First-principles data

## ordered GaSe0.5S0.5 (P-3m1)
vdW-DF results
remark: doubtful: it includes the strain energy of another functional's geometry
enthalpy of formation: -0.65 eV/atom

## LiNiAl2 (Fm-3m), under 4 GPa
MACE-MPA-0 (machine-learned potential) results
remark: without LO-TO splitting
maximum zone-center phonon frequency (no LO-TO splitting): 505 cm-1

## Ti (Fm-3m)
DFT-PBE results
mean atomic volume: 17.3 Å^3/atom
experimental value: Ti (P63/mmc): volume = 17.66 Å³/atom (diffraction)

## WAs2 (I4/mmm)
PBE+D3(BJ) results
remark: doubtful: it relaxed to a cell whose proportions differ from the given one's by over 8%
elastic constant C44: -15.27 GPa

## GeSi2O6 (C2), +2% equibiaxial strain in (001)
DFT-PBE results
mean atomic volume: 14.2 Å^3/atom

## ZnSiO3 (R32)
MACE-MPA-0 (machine-learned potential) results
Hill shear modulus: 77.76 GPa
E_Hill: 207.1 GPa
elastic constant C11: 315.0 GPa
elastic constant C12: 191.9 GPa
elastic constant C13: 102.8 GPa
elastic constant C33: 417.8 GPa

## Cs3ClBr2 (P-6m2)
DFT-r2SCAN results
average electron effective mass: 0.41 m₀

## TiSn3O8 (C2/m)
DFT-PBEsol results
density ρ: 6.262 g cm⁻³
mean nearest-neighbour distance: 2.001 Å
a-axis lattice constant: 9.433 Å
lattice parameter b: 6.314 Å
cell length c: 4.737 Å
β angle of the conventional unit cell: 90.06 deg

## HfS2 (P42/nmc)
DFT-PBE results
theoretical electronic band gap: 0.68 eV
experimental value: HfS2 (C6): band gap = 1.96 eV (indirect)

## TiSnSi2O8 (P3), P3 site ordering, fraction of unlike pairs = 100%
DFT-PBE results
mean atomic volume: 20.8 Å^3/atom

## Zn2GaIn3O8 (R-3m)
DFT-r2SCAN results
enthalpy of formation: -1.82 eV/atom

## ordered Sn0.25Ge0.75Se, sheet
DFT-PBE results
a-axis lattice constant: 4.045 Å
lattice parameter b: 8.657 Å
mean nearest-neighbour distance: 2.581 Å
thickness t measured between outermost atomic centres: 2.771 Å
minimum distance from Se to its nearest neighbors: 2.530 Å
longest Se–X distance (X = first-shell neighbor): 3.102 Å

## L12 TaIr3
DFT-PBEsol results
incompressibility: 359 GPa

## SrTiO3 (R3m), fixed BaTiO3 cell
BLYP results
directionally averaged hole effective mass (harmonic mean): 1.536 m₀

## Sr3ZrTi2O9 (P-3m1), +1.5% equibiaxial strain in (11-20)
rigid-ion Morse (force field) results
energy difference ΔE with respect to the unstrained lattice: 5.723 meV/atom
average in-plane stress (σxx + σyy)/2 (tensile > 0): 4.665 GPa

## In2GaAl3P6 (Cm), +2% axial strain in the [010] direction
r²SCAN+rVV10 results
theoretical electronic band gap: 1.66 eV